DFT results

Calculations on orthorhombic Ca2MnO4(010) surface (Pbam) (4.6 Å slab) with PBEsol+U yield a magnetic moment of 0.4 μB per atom. Calculations on the (100) surface of Cs2NiBr5 (I4mm) (11.3 Å film) with DFT-HSE06 yield a magnetic moment of 0.1 μB per atom. Calculations on cubic Co2FeGe (Pm-3m) with DFT-HSE06 yield a magnetic moment of 1.5 μB per atom. In the lab, Co2FeGe (Fm-3m) shows a saturation moment per atom of 1.525 μB (polycrystal, magnetometry). With DFT-PBEsol, we obtain for orthorhombic EuMg2Si2 (Fmmm) a magnetic moment of 1.4 μB per atom. With DFT-r2SCAN, we obtain for orthorhombic Y3RhO7 (C2221) a magnetic moment of 0.2 μB per atom. With DFT-r2SCAN, we obtain for hexagonal CmCl3(10-10) surface (P63/m) (19.1 Å slab) a magnetic moment of 1.8 μB per atom. With DFT-HSE06, we obtain for hexagonal VGaO3(10-10) surface (P63/mmc) (8.2 Å slab) a magnetic moment of 0.4 μB per atom. With DFT-r2SCAN, we obtain for tetragonal V4Fe4Ir5(100) surface (I4/m) (4.7 Å slab) (remark: doubtful) a magnetic moment of 0.7 μB per atom.